Computed values

SiWO₅ (I4mm, No. 107), at 20 GPa by GGA-PBEsol -> average volume per atom 13.2 Å³ per atom
Mg₂PCl (R3m, No. 160) by PBE+D3 -> average volume per atom 25.3 Å³ per atom
Mg₂ZnO₃ (P-3m1, No. 164), +1% biaxial strain in the (0001) plane by PBE+D3(BJ) -> average volume per atom 9.7 Å³ per atom
FeTaO4 (F222), -0.8% uniaxial strain along [100] by GGA-PBEsol -> average volume per atom 12.2 Å³ per atom
NaSb (Fd-3m, No. 227) by GGA-PBE -> average volume per atom 28.2 Å³ per atom; vs experimental value: NaSb (P21/c): volume 29.80 Å³/atom (diffraction)
CeCu₂SiGe (I4mm, No. 107), +1.6% biaxial strain in the (100) plane by GGA-PBEsol -> average volume per atom 16.6 Å³ per atom
cubic barium zirconate, at 1.5 GPa by rigid-ion Morse (force field) -> average volume per atom 14.7 Å³ per atom; vs experimental value: BaZrO3 (Pm-3m) at ambient pressure: volume 14.73 Å³/atom (diffraction)
Al₂NP (P-6m2, No. 187) by PBE+D3(BJ) (remark: doubtful: it relaxed to a cell whose proportions differ from the given one's by over 8%) -> average volume per atom 19.3 Å³ per atom